Task: estimate the DFT-PBEsol result for a neutral O vacancy (site 2 of 4) in Si<sub>3</sub>CO<sub>8</sub> (C2) (24-atom cell, from the pure elements).
Answer: formation energy 4.6 eV

Q: What does DFT (LDA) give for CuAl (11-20) (P-6m2) (9.7 Å film)?
A: The density of states within about 0.2 eV of the Fermi energy is 0.293 states/eV per atom.

Task: estimate the rev-vdW-DF2 result for a neutral Pd vacancy in PdSe<sub>2</sub> (Pa-3) (24-atom cell).
Answer: density of states within about 0.4 eV of the Fermi energy 0.571 states/eV per atom

When ZrO2 (P42/nmc) is measured, the band gap is 5.8 eV (tetragonal).
Q: What does PBE0 give for ZrO<sub>2</sub> (P4<sub>2</sub>/nmc)?
A: The computed maximum gap around the Fermi energy is 6.446 eV and the computed highest occupied to lowest unoccupied eigenvalue gap is 6.446 eV.

Experiment gives ScN (Fm-3m) a formation enthalpy of -284.5 kJ/mol (single crystal, 298 K).
Q: What does DFT-PBEsol give for h-ScN (P63/mmc)?
A: The heat of formation is -1.9 eV per atom.

Q: What does DFT-PBE give for a thin (010)-oriented layer of ZrSi (about 8 Å thick, with C for the outermost Si)?
A: The density of states within about 0.2 eV of the Fermi energy is 0.393 states/eV per atom.

Q: What does DFT-PBE give for the (010) surface of BaSnS2 (P21/c) (6.0 Å film)?
A: The EA is 1.9 eV.

Q: What does DFT-PBE give for neutral antisite Ti on the Co sublattice in Co<sub>4</sub>CrTi (F-43m) (24-atom cell) (remark: doubtful)?
A: The M<sub>tot</sub> per cell is 25.29 μ_B.

Task: estimate the DFT-PBE result for Al<sub>2</sub>GaAs<sub>3</sub> (100) (Imm2) (10.2 Å film).
Answer: EA 4.4 eV

Task: estimate the DFT-PBEsol result for W replacing Zr in C14 Os<sub>2</sub>Zr (1 in 12).
Answer: density of states within about 0.4 eV of the Fermi energy 0.874 states/eV per atom

Q: What does DFT-PBE give for C replacing N (site 2 of 8) in TiGe<sub>3</sub>Si<sub>2</sub>N<sub>8</sub> (Pm) (1 in 24) (remark: doubtful: it includes the strain energy of another functional's geometry)?
A: The energy of substitution is 3.4 eV.

Task: estimate the AM05 result for Si replacing Al (next to 3 As and 1 Sb) in Al<sub>2</sub>AsSb (R3m) (1 in 14) (remark: doubtful: it includes the strain energy of another functional's geometry).
Answer: energy of substitution 1.7 eV

Task: estimate the DFT-PBE result for Te substituting for Sb in Al2PSb (P-4m2) (1 in 8).
Answer: computed maximum gap around the Fermi energy 0.568 eV and computed highest occupied to lowest unoccupied eigenvalue gap 0.000 eV

Q: What does PET-MAD-S 1.6+D3(BJ) (machine-learned potential) give for Ga2TeSe (P3m1)?
A: The volume is 27 Å³ per atom.

Task: estimate the DFT-PBE result for W<sub>2</sub>B (101) (I4/mcm) (7.3 Å film).
Answer: specific surface energy 3.3 J/m^2

Q: What does DFT-PBEsol give for MoTaN<sub>2</sub> (P-3m1)?
A: The cell parameter a is 2.867 Å, the c is 5.740 Å, the density is 12.39 g/cm^3, the mean nearest-neighbor separation is 2.186 Å and the minimum distance between any two atoms is 2.181 Å.

Task: estimate the DFT-PBEsol result for Ga<sub>3</sub>AlSc<sub>2</sub>As<sub>6</sub> (P31m) (remark: doubtful).
Answer: relative permittivity ε<sub>r</sub> (electronic contribution, averaged over directions) 11.94

Q: What does DFT-PBE give for a two-dimensional (2D) nanosheet of SnVSe<sub>4</sub>?
A: The computed energy band gap is 0.0 eV.

Task: estimate the DFT-PBEsol result for CuAgCr2Ti2S8 (Imm2).
Answer: total magnetic moment per atom 0.4 μB/atom

Task: estimate the DFT-PBEsol result for Pb replacing Al (next to 4 As) in Al<sub>4</sub>PAs<sub>3</sub> (Pmm2) (1 in 16) (remark: doubtful: the moment doesn't fit the electron count, so bands are partly filled on this k-mesh).
Answer: M<sub>tot</sub> per cell 0.781 μ_B and maximum local spin moment 0.080 μ_B

Q: What does DFT-PBE give for the (001) surface of HfTiN2 (Pmmn) (12.5 Å film)?
A: The specific surface energy is 2.8 J/m^2.

As measured, ZrN (Fm-3m) has a work function of 3.9 eV.
Q: What does DFT (r2SCAN) give for ZrN (10-10) (P6<sub>3</sub>/mmc) (8.2 Å film)?
A: The electron work function is 3.6 eV.

Task: estimate the DFT (r2SCAN) result for Hf replacing Y in CaY<sub>2</sub>Se<sub>4</sub> (I4<sub>1</sub>/amd) (1 in 8) (remark: doubtful: the moment doesn't fit the electron count, so bands are partly filled on this k-mesh).
Answer: M<sub>tot</sub> per cell 0.667 μ_B and maximum local spin moment 0.247 μ_B

Measurements on CoSi2 (Fm-3m) find a work function of 4.77 eV (photoemission in ultrahigh vacuum).
Q: What does vdW-DF-cx give for fluorite-type CoSi<sub>2</sub> (111) (Fm-3m) (9.2 Å film)?
A: The electron work function is 5.3 eV.

Task: estimate the DFT-PBE result for MoW<sub>2</sub>Si<sub>6</sub> (001) (C222) (19.8 Å film) (remark: doubtful: it includes the strain energy of another functional's geometry).
Answer: specific surface energy 2.0 J/m^2

Task: estimate the hybrid DFT (HSE06) result for Si-III (001) (13.3 Å film, hydrogen-capped).
Answer: ionisation energy 4.6 eV

Q: What does DFT-PBE give for a neutral Ti vacancy in GeTiO4 (Cmmm) (24-atom cell, from the pure elements) (remark: doubtful: it includes the strain energy of another functional's geometry)?
A: The formation energy is 14.5 eV.

Task: estimate the rev-vdW-DF2 result for As replacing Se in WSSe (P-3m1) (1 in 8).
Answer: energy of substitution 1.5 eV

Q: What does DFT-PBE give for a neutral Ge vacancy (site 4 of 9) in Ge<sub>9</sub>Si (Cm) (30-atom cell)?
A: The mean outward displacement of first-shell atoms from the defect site is -0.310 Å and the maximum host-atom displacement Δr<sub>max</sub> is 0.341 Å.

Task: estimate the DFT (r2SCAN) result for TiWO<sub>4</sub> (100) (Pmma) (7.9 Å film).
Answer: density of states within about 0.2 eV of the Fermi energy 0.163 states/eV per atom

Q: What does PBE+D3(BJ) give for Sn2Te3Se (Cm)?
A: The avg. distance from Te to its 3 NNs is 3.011 Å.

Q: What does DFT (LDA) give for a two-dimensional (2D) nanosheet of beta-H<sub>2</sub>NiO<sub>2</sub> (3 layers)?
A: The EA is 1.3 eV.